crystal; space group; system; method; remark; result; experimental value
ordered MgTe0.5Se0.5; P4/mmm; -; RPA@r²SCAN; -; mixing energy relative to MgSe and MgTe in the Fm-3m structure 59.48 meV per atom; -
Zr2HfIn3; P4/mmm; -; vdW-DF3-opt1; -; near-Fermi-level density of states (DOS, window half-width ≈ 0.2 eV) 0.643 states/eV per atom; -
tungsten trioxide; Pnma; -; HSE06; doubtful; theoretical direct gap Eg,dir 1.711 eV; WO3 (P21/c): smallest direct gap 3.5 eV (direct optical gap, photoelectrochemical)
TaTe4; P4/mcc; +3.38% shear strain between [110] and [001]; PET-OMat-S (machine-learned potential); without LO-TO splitting; maximum zone-center phonon frequency (no LO-TO splitting) 178 1/cm; -
WTiSe3Te; P3m1; (0001)-plane biaxial strain: -3%; HSE06+D3(BJ); -; theoretical band-gap energy 0.00 eV; -
Ni2AgSn; P63/mmc; -; PET-OMat-S (machine-learned potential); -; enthalpy of formation 0.00 eV/atom; -
MoNbS2Se2; Amm2; -; HSE06+D3(BJ); -; theoretical band-gap energy 0.00 eV; -
CoPt3Si8; Pm-3m; -; HISS; -; B0 194 GPa; -
Ga4AlAs3N2; C2; under 16 GPa; PBEsol; -; cell volume per atom 15.1 Å3/atom; -
RhTeS2; C2/m; -; r2SCAN; -; "near-Fermi-level density of states (DOS, window half-width ≈ 0.2 eV) 0.290 states/eV per atom; average vF 6.267 10⁵ m/s"; -
Ag3VTe4; P-43m; -; vdW-DF; -; "Poisson's ratio (Voigt–Reuss–Hill average) 0.355; polycrystalline P-wave velocity 2.218 km s⁻¹; polycrystalline transverse sound velocity 1.052 km s⁻¹; Debye temperature from elastic constants 107.5 K"; -
antiperovskite Sc3InN; -; uniaxial strain ∥ [111]: -2%; HSE06; -; "near-Fermi-level density of states (DOS, window half-width ≈ 0.2 eV) 0.395 states/eV per atom; energy difference ΔE with respect to the unstrained lattice 5.091 meV per atom; applied uniaxial stress (σ > 0 for tension) -4.694 GPa"; -
Ir2Au; I4/mmm; -; OFR2; -; cell volume per atom 15.2 Å3/atom; -
SrInGe; C2/m; -; SevenNet-0 (machine-learned potential); -; B0 34 GPa; -
zinc-blende BP; F-43m; -; PET-MAD-S 1.6 (machine-learned potential); -; cell volume per atom 11.7 Å3/atom; volume 11.77 Å³/atom (diffraction)
Hf2NbIrO8; Cmm2; -; HSE06; -; theoretical band-gap energy 1.90 eV; -
YZrCu2Ge2; P-6m2; -; HSE06; -; theoretical band-gap energy 0.00 eV; -
tin(II) iodide; P3m1; lattice parameters set to PbI2 values; HSE06; -; theoretical direct gap Eg,dir 2.422 eV; SnI2 (layered 2H-PbI2 type (1T) monolayer, P-3m1): band gap 2.9 eV (monolayer, film, scanning tunnelling spectroscopy)
HfZrTi2Si4; Pm; -; PBEsol; -; B0 155 GPa; -
Nb2AlC; R3m; -; vdW-DF3-opt2; -; "near-Fermi-level density of states (DOS, window half-width ≈ 0.2 eV) 0.391 states/eV per atom; average vF 4.857 10⁵ m/s"; -
Ir3Ga2Al; P4/mmm; (001) in-plane biaxial strain of +1.5%, no out-of-plane cell relaxation; r2SCAN; -; frequency of the lowest Γ-point optical mode (negative values denote imaginary frequencies) 62.64 1/cm; -
CdSnSb2; I-42d; (100) in-plane biaxial strain of +2.4%, no out-of-plane cell relaxation; r2SCAN; -; "mean distance to the closest neighbouring atom 2.876 angstrom; distance from cadmium to the closest atom in its first coordination shell 2.876 angstrom; longest Cd bond length in the first coordination shell 2.877 angstrom"; -
TaNbMo; Imma; lattice parameters set to ZrNbMo values; HSEsol; -; theoretical band-gap energy 0.00 eV; -
tetragonal hafnium oxide; -; (001) in-plane biaxial strain of -3.6%, no out-of-plane cell relaxation; HSE06; -; theoretical band-gap energy 6.29 eV; unstrained HfO2 (amorphous): band gap 5.7 eV (electron energy loss spectroscopy)